| Compound | Symmetry | experimental value | Theory | Bulk modulus [GPa] |
|---|---|---|---|---|
| PrOs2Si2 | I4/mmm | - | DFT (r2SCAN) | 150 |
| BaSrPb₆ | R-3m, no. 166 | - | DFT (r2SCAN) | 31 |
| K₅Na₃Ta₃Nb₅O₂₄ | P1, no. 1 | - | DFT (r2SCAN) | 152 |
| Ta₃Al₂C | P4₁32, no. 213 | - | DFT (r2SCAN) | 219 |
| chalcopyrite MgSnAs₂ | - | - | DFT (r2SCAN) | 53 |
| zincblende ZnSe | F-43m, no. 216 | bulk modulus 64.9 GPa (polycrystal, ultrasonic pulse-echo overlap) | r2SCAN+rVV10 | 68 |
| Ba₂CuScO₄ | P4/mmm, no. 123 | - | DFT (r2SCAN) | 97 |
| Sc₃SbTe₂ | R-3m, no. 166 | - | r2SCAN+rVV10 | 71 |
| Sc₂ZrTe₄ | C2/m, no. 12 | - | r2SCAN+rVV10 | 55 |
| Ba3(AsO4)2 | R-3m | - | DFT (r2SCAN) | 78 |
| fcc Al | - | bulk modulus 76 GPa (polycrystal, average value) | DFT (r2SCAN) | 93 |
| antiperovskite Sr₃GeO | Pnma, no. 62 | - | DFT (r2SCAN) | 49 |